Simulation summary

| Compound | Symmetry | lab value | Theory | Result |
|---|---|---|---|---|
| CrNaP₂S₆ | Fdd2, No. 43 | - | DFT-r2SCAN | ΔEf -0.73 eV atom⁻¹ |
| RbVBr3 | C2221 | RbVBr3 (P63cm): ordered moment = 1.53 μB (for V, at a low temperature, by neutron scattering) | r2SCAN+rVV10 | largest site-resolved magnetic moment 2.51 μ_B; spontaneous magnetization 0.00 T; energy by which FM order is favored over the best competing order -69 meV per magnetic atom |